First-principles data

C54 titanium digermanide [Fddd], +1.5% uniaxial deformation along [010] | DFT-r2SCAN | average volume per atom: 16.0 Å³/atom; vs measured: unstrained TiGe2 (Fddd): volume 15.97 Å³/atom (diffraction)
TiWO5 [Cm] | DFT-PBEsol | average volume per atom: 13.1 Å³/atom
Zr3Rh2Ga4 [P-6] | DFT-r2SCAN | average volume per atom: 17.2 Å³/atom
Re6CoNi [P-6m2] | MACE-MPA-0 (machine-learned potential) | average volume per atom: 14.1 Å³/atom
PdPt2AsTe [P21/m] | SG4 | average volume per atom: 18.6 Å³/atom
Ba3NiO4 [R-3c], +0.5% equibiaxial strain in (0001) | rigid-ion Morse (force field) | average volume per atom: 19.1 Å³/atom
K2CrCl2Br2 [I4/mmm] | SCAN | average volume per atom: 28.4 Å³/atom
ordered Cd0.5Zn0.5Te [Pna21] | PET-MAD-S 1.6 (machine-learned potential) | average volume per atom: 31.7 Å³/atom
Ba2AgAuIn [Imm2] | vdW-DF2 (remark: doubtful: it relaxed to a cell whose proportions differ from the given one's by over 8%) | average volume per atom: 35.8 Å³/atom
C2F3N [Cmc21], at 3 GPa | r²SCAN+D3(BJ) | average volume per atom: 11.8 Å³/atom
HfNi7 [P-6m2] | PET-OMat-S (machine-learned potential) | average volume per atom: 11.8 Å³/atom
Co2Pd2GeSi [P4mm] | DFT-PBEsol | average volume per atom: 13.4 Å³/atom
Hf6CuTeSe [P-6] | SevenNet-l3i5 (machine-learned potential) | average volume per atom: 20.1 Å³/atom
Hg2Be3Se3Te2 [Cm] | DFT-r2SCAN | average volume per atom: 23.7 Å³/atom
HfV2Te4 [C2/m] | DFT-PBEsol (remark: not the ground state) | average volume per atom: 24.2 Å³/atom
VWO4 [Pmn21] | HISS (remark: doubtful: it relaxed to a cell whose proportions differ from the given one's by over 8%) | average volume per atom: 11.9 Å³/atom
C2H4O2SSe [Pc], -2% uniaxial deformation along [010] | rVV10 | average volume per atom: 11.5 Å³/atom; vs measured: unstrained C2H4O2SSe (Pc): volume 11.87 Å³/atom (173 K, diffraction)
Y2ZnSnO6 [C2/m] | DFT (LDA) | average volume per atom: 11.8 Å³/atom
Na2MgZrSeS3 [Pm] | DFT-PBEsol | average volume per atom: 20.5 Å³/atom
Ti2NbCo8Al [Fmmm], -1% equibiaxial strain in (001) | PET-OMAD-S (machine-learned potential) | average volume per atom: 11.4 Å³/atom
TiNi4Zn2Ge [P4/mmm], ordered P4/mmm structure with 100% unlike-atom pairs | r²SCAN+rVV10 | average volume per atom: 12.0 Å³/atom
MoRu6Co3 [P3m1], +1% biaxial strain in the (10-10) plane | DFT-PBEsol | average volume per atom: 12.9 Å³/atom
Mo5W4Al [P4/mmm] | DFT-HSE06 | average volume per atom: 15.5 Å³/atom
Ta4Mo3 [I4mm] | DFT-PBEsol | average volume per atom: 16.5 Å³/atom
RbRuS2 [C2/c], P = 1.5 GPa | DFT-PBEsol | average volume per atom: 23.6 Å³/atom
AgCu7 [P-6m2], at 9 GPa | GFN1-xTB (tight binding) | average volume per atom: 14.6 Å³/atom
MgSnSi2O6 [R3], ordered R3 structure with 100% unlike-atom pairs | rev-vdW-DF2 | average volume per atom: 13.1 Å³/atom
PbZrN2 [I-42d] | DFT-PBEsol | average volume per atom: 18.3 Å³/atom
mercury sulfide [P63/mmc] | DFT (LDA) | average volume per atom: 23.9 Å³/atom; vs measured: HgS (F-43m): volume 25.05 Å³/atom (diffraction)
CaInSn [P63/mmc], at 2 GPa | MACE-MPA-0 (machine-learned potential) | average volume per atom: 27.0 Å³/atom
NiSi [Pmmn] | optPBE-vdW | average volume per atom: 11.9 Å³/atom; vs measured: NiSi (Pnma): volume 12.10 Å³/atom (diffraction)
Mn3Co4 [I4/mmm] | DFT-PBEsol | average volume per atom: 11.0 Å³/atom